DFT results

crystal	symmetry	method	remark	result	measured
Ba2YInTe5	Cmc2_1, No. 36	r2SCAN+rVV10	-	modulus of rigidity 18 GPa; Young's modulus E 46 GPa	-
BaCo2O3	Cmc21	r2SCAN+U+rVV10	-	largest atomic magnetic moment 2.42 μ_B; saturation magnetisation μ_0M_s 0.00 T; E(lowest non-FM order) − E(FM) -53 meV per magnetic atom	-
CaSn2As2	R-3m, No. 166	r2SCAN+rVV10	-	magnetic moment per atom 0.0 Bohr magnetons per atom	-
CaPbN2	R-3m, No. 166	r2SCAN meta-GGA	-	magnetic moment per atom 0.0 Bohr magnetons per atom	-
Mn6Be7	I4/mmm, No. 139	r2SCAN meta-GGA	-	theoretical density 5.01 g cm⁻³; energy relative to competing phases 78 meV/atom; cohesion energy 3.65 eV atom⁻¹; N(EF) 0.30 per eV per atom	-
ThMnC	P4_2/mmc, No. 131	DFT (PBE)	-	theoretical density 9.37 g cm⁻³; energy relative to competing phases 25 meV/atom; cohesion energy 6.20 eV atom⁻¹; N(EF) 0.66 per eV per atom	-
FeF3	C2	r2SCAN+U	-	largest atomic magnetic moment 4.06 μ_B; saturation magnetisation μ_0M_s 0.23 T; E(lowest non-FM order) − E(FM) -103 meV per magnetic atom	FeF3 (Fd-3m): ordered moment = 3.32 μB (for Fe, by neutron scattering); FeF3 (R-3c): saturation magnetisation = 0.004 T (300 K, weak ferromagnetic moment)
KPrS2	R-3m, No. 166	HSEsol	-	average volume per atom 28 A^3/atom	volume = 27.77 Å³/atom (302 K, diffraction)
KV2O4	P2_1/m, No. 11	r2SCAN+U	the magnetic order is undecided	magnetic moment per atom 0.4 Bohr magnetons per atom	-
HfPdSi	Pnma, No. 62	r2SCAN meta-GGA	-	modulus of rigidity 101 GPa; Young's modulus E 255 GPa	-
PrThSbTe	F-43m, No. 216	r2SCAN+rVV10	4f moments left out	magnetic moment per atom 0.0 Bohr magnetons per atom	-
Dy2SiPo	R-3m	r2SCAN meta-GGA	-	average volume per atom 28 A^3/atom	-
Ta7Ni16Be6	Fm-3m, No. 225	r2SCAN meta-GGA	-	average volume per atom 12 A^3/atom	-
Li3FeF6	P2_1/c, No. 14	r2SCAN+U	-	average volume per atom 10 A^3/atom	-
IrVO4	Cmcm, No. 63	r2SCAN meta-GGA	-	average volume per atom 12 A^3/atom	-
Li2PtH2	Immm, No. 71	r2SCAN meta-GGA	-	formation enthalpy -0.6 eV atom⁻¹	-